crystal	space group	system	method	remark	result	experiment
tetragonal Zn₄O₃S	#121	-1.6% uniaxial strain along [110]	HSE06 hybrid DFT	-	theoretical band gap 2.25 eV	-
tetragonal Mg₄RuCu₃	#123	-	DFT (PBEsol)	-	minimum optical phonon frequency ω_min at the Γ point (imaginary modes negative) 47.36 cm-1	-
rhombohedral CsMnF₆	#166	on the lattice of CsReF6	r2SCAN meta-GGA	-	DOS spin polarization near EF 100 %; maximum atom-resolved spin moment 2.068 μ_B	-
tetragonal LaIrPdSb₂	#129	-	HSE06 hybrid DFT	-	density of states within about 0.2 eV of the Fermi energy 0.312 states/eV per atom	-
MnFeCo2Pb2	Pmc21	-	MACE-MPA-0 (machine-learned potential)	-	E_form 0.41 eV atom⁻¹	-
monoclinic C₄H₆Se₄	#14	-	MN12-SX	-	theoretical band gap 0.00 eV	-
tetragonal TiCo₄Al₃	#139	at 9 GPa	PET-OMat-S (machine-learned potential)	-	atomic volume 11.4 Å³ per atom	-
L12 TiPt₃	-	-1% uniaxial strain along [001]	r2SCAN meta-GGA	-	atomic volume 15.0 Å³ per atom	unstrained TiPt3 (Pm-3m): volume = 14.80 Å³/atom (diffraction)
monoclinic TaPtSe₃Te	#8	-1% biaxial strain in the (100) plane	r2SCAN+D3(BJ)	-	atomic volume 23.3 Å³ per atom	-
tetragonal CeCu₂Pb₂	#139	-	r2SCAN meta-GGA	-	total magnetic moment per atom 0.21 Bohr magnetons per atom	-
cubic WCo₂	#227	-	EAM (force field)	-	G_Hill 83.98 GPa; polycrystalline Young's modulus (Hill) 224.1 GPa; C11 314.9 GPa; C12 181.0 GPa; C44 97.72 GPa; Hill-averaged Poisson ratio 0.334	-
rhombohedral AgAlS₂	#160	-	DFT (PBEsol)	-	median optical excitation energy 5.550 eV	-
trigonal CaRhO₆Br	#149	on the lattice of SrRhO6Br	HSE06 hybrid DFT	-	theoretical band gap 2.36 eV	-
tetragonal NbCrN	#129	-	SOGGA	-	atomic volume 10.8 Å³ per atom	volume = 11.36 Å³/atom (diffraction)
PdSnS4	P2/m	-	PBEsol+DMFT	-	maximum long-time d-shell magnetic moment in the paramagnetic phase 0.000 μ_B; max. d-shell μ_inst 0.991 μ_B	-
tetragonal Bi₂RuFeO₆	#123	at 20 GPa	r2SCAN meta-GGA	-	lattice constant a 5.418 Å; lattice constant c 3.793 Å; ρ 10.01 g/cm3; mean nearest-neighbour (NN) spacing 2.060 Å; minimum first-shell distance around Bi 2.696 Å; maximum first-shell bond length around bismuth 2.709 Å	-
orthorhombic ScCoZn	#74	-1% biaxial strain in the (100) plane	r2SCAN meta-GGA	-	lattice constant a 5.064 Å; cell length b 5.116 Å; lattice constant c 6.702 Å; ρ 6.475 g/cm3; mean nearest-neighbour (NN) spacing 2.551 Å; minimum first-shell distance around Co 2.459 Å	-
orthorhombic Sr₂CaMgCl₈	#65	+2% biaxial strain in the (100) plane	DFT (PBEsol)	-	strain energy 4.081 meV per atom; mean in-plane normal stress in the tension-positive convention 1.320 GPa	-
Pd2CuSn	P4/mmm	-	PET-OMat-S (machine-learned potential)	-	atomic volume 15.8 Å³ per atom	-
Cs2MgSnSe4	I-42m	-	B1WC	-	theoretical band gap 2.91 eV	-
rhombohedral CoLa₂MnO₆	-	-	MACE-MPA-0 (machine-learned potential)	-	C44 38.68 GPa; Hill-averaged Poisson ratio 0.372; longitudinal sound speed in the polycrystalline material 5.824 km s⁻¹; polycrystalline transverse sound velocity 2.628 km s⁻¹; θD from the mean sound velocity 382.5 K	-
tetragonal Rh₃Ni₃Cu₂Al₈	#123	-	HSE06 hybrid DFT	-	atomic volume 12.7 Å³ per atom	-
Zn7Se5Te2	R3m	-	GW (G0W0@r2SCAN)	-	theoretical band gap 1.78 eV	-
cubic MnGe	#198	spins up-up-down-down	AM05	-	total magnetic moment per atom 0.00 Bohr magnetons per atom	MnGe (B20, P213): saturation moment per atom = 0.95 μB (in a saturating field, 5 K, approximate; field-induced technical saturation above about 13 T, helimagnet, magnetization curves)
Ti₄AlN₃ MAX phase	-	+3% biaxial strain in the (10-10) plane, other dimensions held	HSE06 hybrid DFT	-	theoretical band gap 0.00 eV	unstrained Ti4AlN3 (P63/mmc): band gap = 0 eV (a metal, no gap)
trigonal PbGeSi	#164	+1.2% biaxial strain in the (0001) plane	DFT (PBEsol)	doubtful	strain energy 1.585 meV per atom	-
tetragonal MgTi₂Pt₉	#123	-	EAM (force field)	-	compression modulus 210 GPa	-
hexagonal MgMoN₂	#194	+4.5% shear strain between [11-20] and [0001]	HSE06+BSE	-	median optical excitation energy 4.511 eV	-
monoclinic RuO₄	#15	at 2 GPa	HSE06+D3	-	maximum first-shell bond length around ruthenium 1.669 Å; relative volume variation -12.42 %	-
orthorhombic V₆CrMn	#65	at 5 GPa	DFT (PBEsol)	-	atomic volume 12.1 Å³ per atom	-
cubic Pb₂AlTaO₆	#225	-	HLE17	-	strong-absorption edge at α = 10 × 10⁴ cm⁻¹ 4.128 eV; power reflection coefficient at 589 nm 18.30 %; refractive index at a wavelength of 589 nm 2.495; absorption index k at 589 nm 0.000; refractive index at a wavelength of 193 nm 2.034; absorption index k at 193 nm 1.469	-
tetragonal CsMg₄SbAs₂	#123	+2% biaxial strain in the (100) plane	DFT-LDA	-	directional harmonic mean hole mass ⟨1/mh*⟩⁻¹ 0.335 m₀; strain energy 4.285 meV per atom; mean in-plane normal stress in the tension-positive convention 1.236 GPa	-